Simulation summary

Q: What does r²SCAN+D4 give for CsAuZnSe₂ (cesium gold zinc selenide) (Cmme) (applied [001]–[100] shear of +2.25%)?
A: The calculated direct band gap is 2.312 eV.

Task: estimate the AK13 result for germanium(II) iodide (P3m1).
Answer: calculated bandgap 2.69 eV
As measured, GeI2 (P-3m1) has a band gap of 2.59 eV (optical measurement).

Task: estimate the SevenNet-l3i5 (machine-learned potential) result for ZrNiCuSi2 (I-4m2) (+2.4% uniaxial strain along [100]).
Answer: strain energy Es 2.992 meV atom⁻¹ and uniaxial stress (+ tensile, − compressive) 2.900 GPa

Task: estimate the DFT (LDA) result for HfV3Ga2N2 (P3m1).
Answer: mean density of states in a window of roughly ±0.2 eV centred on EF 0.728 states/eV per atom

Q: What does hybrid DFT (HSE06) give for InBPAs (Pmm2) (remark: doubtful)?
A: The calculated bandgap is 0.39 eV.

Q: What does DFT (r2SCAN) give for Rb₄SnP₂ (rubidium tin phosphide) (R-3m)?
A: The enthalpy of formation is -0.22 eV per atom.

Task: estimate the HISS result for Mg₂Hg₂S₂SeTe (Cm).
Answer: me* 0.17 m_e

Q: What does DFT (LDA) give for the Mn-Co-Al compound Mn₂CoAl (P4mm)?
A: The magnetization M is 1.61 μB/atom.
Experiment gives Mn2CoAl (F-43m) a saturation moment per atom of 0.4875 μB (polycrystal, 5 K, SQUID).